Simulation summary

- Ru2La2GeSi (space group P4mm, tetragonal), at 8 GPa: PET-OMAD-S (machine-learned potential) (remark: without LO-TO splitting) highest-frequency Γ mode without LO–TO splitting 370 cm^-1
- Pt8Ta (space group I4/mmm, tetragonal), +1.6% uniaxial deformation along [100]: GFN1-xTB (tight binding) E(ε) − E(0) 0.810 meV/atom, σ_uniaxial (tensile > 0) 1.177 GPa
- Al2Ga2AsSb3 (space group P3m1, trigonal): DFT (PBEsol) (remark: without LO-TO splitting) highest-frequency Γ mode without LO–TO splitting 328 cm^-1
- Al2RbKS4 (space group Pm, monoclinic): DFT (PBEsol) (remark: doubtful) hole conductivity effective mass (directional harmonic mean) 2.494 m_e
- VTa5 (space group P4/mmm, tetragonal), -3% uniaxial deformation along [110]: hybrid DFT (HSE06) calculated energy band gap 0.00 eV
- Zn3MgS3Se (space group R3m, rhombohedral): DD-RSH-CAM calculated energy band gap 3.87 eV
- zinc-blende InP (space group F-43m, cubic), +1% isotropic strain within the (110) plane: hybrid DFT (HSE06) calculated smallest valence-to-conduction band gap at the same k-point 1.214 eV, E(ε) − E(0) 2.194 meV/atom, ⟨σ∥⟩ (tension positive) 1.357 GPa [observed: unstrained InP (zinc blende, F-43m): band gap 1.34 eV (300 K)]
- In (space group I4/mmm), +2% uniaxial strain along [001]: PET-OMat-S (machine-learned potential) volume per atom 27.5 Å³ per atom [observed: unstrained In (I4/mmm): volume 25.49 Å³/atom (diffraction)]
- InSCl (space group P3m1): HSE06+BSE BSE refractive index at 589 nm 2.312
- PbCaK2Br6 (space group R3, rhombohedral): hybrid DFT (HSE06) volume per atom 37.3 Å³ per atom
- B3AlP3As (space group Amm2), at 3 GPa: DFT (PBEsol) (remark: without LO-TO splitting) highest-frequency Γ mode without LO–TO splitting 702 cm^-1
- Ga5N2P2As (space group R3m, rhombohedral): DFT (r2SCAN) (remark: without LO-TO splitting) highest-frequency Γ mode without LO–TO splitting 634 cm^-1
- TcKRb2O4 (space group I-4, tetragonal): hybrid DFT (HSE06) calculated energy band gap 2.25 eV
- BaSrCa2O2Te2 (space group P3m1), +1.2% biaxial strain in the (0001) plane: DFT (PBEsol) volume per atom 28.8 Å³ per atom
- MgSiS3 (space group R-3, rhombohedral): r2SCAN+D3(BJ)-ATM (remark: without LO-TO splitting) highest-frequency Γ mode without LO–TO splitting 467 cm^-1
- AgAuPtY (space group I-4m2, tetragonal), +1% uniaxial deformation along [001]: DFT (LDA) volume per atom 17.7 Å³ per atom
- TaScMg2O6 (space group R3, rhombohedral), -0.75% isotropic strain within the (0001) plane: DFT (r2SCAN) calculated energy band gap 4.93 eV
- Pt2Pd2Cd (space group Immm): hybrid DFT (HSE06) density of states within about 0.2 eV of the Fermi energy 0.547 states/eV per atom
- ZnAuLaSb2 (space group P3m1, trigonal): r2SCAN+SOC volume per atom 27.8 Å³ per atom
- TiSc2Mg (space group Cmmm, orthorhombic): hybrid DFT (HSE06) volume per atom 22.2 Å³ per atom
- MgTi2W (space group P4/mmm): DFT (PBEsol) ΘD (elastic) 333.8 K
- CuMgP (space group P4/nmm, tetragonal): TPSS (remark: doubtful: the gap is so narrow that the bands may be inverted) hole conductivity effective mass (directional harmonic mean) 0.144 m_e
- MgBa3Te4 (space group Pm-3m, cubic): DFT (PBEsol) ΘD (elastic) 181.5 K
- Co2Zn2Ge (space group P-3m1), -0.8% uniaxial strain along [11-20]: DFT (PBEsol) calculated energy band gap 0.00 eV